DFT results

Task: estimate the HSE06 result for FLaMo<sub>2</sub>O<sub>7</sub> (P2/c, #13).
Answer: calculated least direct gap 4.62 eV and calculated band gap with spin-orbit coupling 4.62 eV

Q: What does r²SCAN give for Ru<sub>2</sub>TaYb (P4/mmm, #123)?
A: The colour CIELAB (L*) is 78, the colour CIELAB (a*) is 1, the colour CIELAB (b*) is 3 and the colour CIELAB (C*) is 3.

Q: What does r²SCAN give for Ba<sub>2</sub>Pt<sub>6</sub>SbSi (C2/m, #12)?
A: The energy of formation is -0.81 eV per atom.

Q: What does r²SCAN give for La<sub>2</sub>O<sub>6</sub>RhSc (P2<sub>1</sub>/c, #14)?
A: The distance to the next valence band is 0.00 eV.

Task: estimate the r²SCAN result for Hf2PtCu (P21/m).
Answer: nearest neighbours (Pt–Cu) 2.72 Å, nearest neighbours (Hf–Cu) 2.74 Å and nearest neighbours (Hf–Pt) 2.75 Å

Task: estimate the r2SCAN+rVV10 shifted to the HSE06 gap result for HgSSn (P3m1, #156).
Answer: refractive index at long wavelengths 3.22, electronic permittivity 10.4, refractive index at 589 nm 3.90, birefringence at long wavelengths 0.105, birefringence at 589 nm 0.138 and onset of direct absorption at 1 per μm 1.57 eV

Task: estimate the r2SCAN+rVV10 result for As<sub>3</sub>GaRb<sub>6</sub> (P2<sub>1</sub>/m, #11).
Answer: volume 33.7 Å³ per atom

Q: What does r²SCAN give for F<sub>12</sub>K<sub>2</sub>RbRh<sub>3</sub> (R-3m, #166)?
A: The electron mass (in the ab plane) is 4.2 m_e.

Task: estimate the r2SCAN+rVV10 result for C11H13NO (P21).
Answer: calculated band gap 3.44 eV

Task: estimate the r²SCAN result for AgAl<sub>4</sub>Au<sub>5</sub> (Immm, #71).
Answer: energy of formation -0.24 eV per atom

Q: What does r²SCAN give for Al<sub>4</sub>O<sub>3</sub>Zr<sub>9</sub> (P6<sub>3</sub>/mmc, #194)?
A: The absorption of a small sphere in water (400 to 700 nm) is 12 μm²/μm³ and the absorption of a small sphere in water (700 to 1350 nm) is 4.6 μm²/μm³.

Task: estimate the r2SCAN+rVV10 result for rhombohedral molybdenum disulfide.
Answer: electron density of states mass 4.5 m_e, effective density of conduction states at 300 K 2.4e+20 per cm³, distance to the next conduction band 0.71 eV, hole mass 0.75 m_e, hole density of states mass 0.75 m_e and effective density of valence states at 300 K 1.6e+19 per cm³
When MoS2 (2H, P63/mmc) is measured, the hole mass is 0.8 m_e (in the basal plane, 20 K, ARPES).

Q: What does r2SCAN+rVV10 give for CuIn<sub>2</sub>Te<sub>4</sub> (C2/m, #12)?
A: The reflectance (450 nm) is 41 %, the reflectance (550 nm) is 37 %, the reflectance (633 nm) is 34 % and the reflectance (650 nm) is 34 %.

Q: What does r²SCAN give for Ga<sub>3</sub>RhSr<sub>2</sub>Zn<sub>4</sub> (P-4m2, #115)?
A: The energy of formation is -0.39 eV per atom.

Task: estimate the r²SCAN result for Ag<sub>2</sub>GeS<sub>2</sub>Se (Cmc2<sub>1</sub>, #36).
Answer: elastic constant (C11) 68.4 GPa, elastic constant (C12) 47.0 GPa, elastic constant (C13) 40.9 GPa, elastic constant (C22) 75.5 GPa, elastic constant (C23) 45.1 GPa and elastic constant (C33) 82.9 GPa

Task: estimate the r²SCAN result for MgPd2Zn2 (P4/mbm).
Answer: interband ε2 (0.5 eV) 52, interband ε2 (0.75 eV) 38, interband ε2 (1 eV) 24, interband ε2 (1.25 eV) 15, interband ε2 (1.5 eV) 16 and interband ε2 (2 eV) 8.3

Task: estimate the r²SCAN result for Nb<sub>3</sub>S<sub>6</sub>Y (P6<sub>3</sub>/mcm, #193).
Answer: gap slope with pressure 5.6 meV/GPa, calculated gap slope with log volume -0.51 eV, calculated least direct gap slope with log volume -1.48 eV and hydrostatic bulk modulus 91.4 GPa

Q: What does r²SCAN give for PTiY (P4/nmm, #129)?
A: The mean Bader charge (Y) is 1.41 e, the mean Bader charge (Ti) is 0.79 e and the mean Bader charge (P) is -2.18 e.

Q: What does r²SCAN give for Ca<sub>2</sub>Ga<sub>3</sub>Ir<sub>4</sub>Ta (P-4m2, #115)?
A: The mean Bader basin volume (Ca) is 13.3 Å³, the mean Bader basin volume (Ta) is 15.8 Å³, the mean Bader basin volume (Ir) is 25.3 Å³ and the mean Bader basin volume (Ga) is 14.3 Å³.

Task: estimate the r²SCAN result for BCaErO<sub>4</sub> (Pnma, #62).
Answer: mean electron mass 0.57 electron masses

Task: estimate the r²SCAN result for AlNiY<sub>4</sub> (P2<sub>1</sub>/m, #11).
Answer: nearest neighbours (Y–Ni) 2.60 Å and nearest neighbours (Y–Al) 3.03 Å

Q: What does r²SCAN give for Ga<sub>3</sub>Mg<sub>3</sub>PdPt<sub>2</sub> (P-62m, #189)?
A: The bulk modulus is 99 GPa.

Q: What does r2SCAN+rVV10 give for silver bismuth selenide (Fdd2, #43)?
A: The elastic constant (C11) is 74.6 GPa, the elastic constant (C12) is 33.5 GPa, the elastic constant (C13) is 33.6 GPa, the elastic constant (C22) is 101 GPa, the elastic constant (C23) is 31.9 GPa and the elastic constant (C33) is 57.4 GPa.

Q: What does r2SCAN+U give for F<sub>8</sub>K<sub>3</sub>Mo (C2/c, #15)?
A: The net moment is 0.08 μB per atom.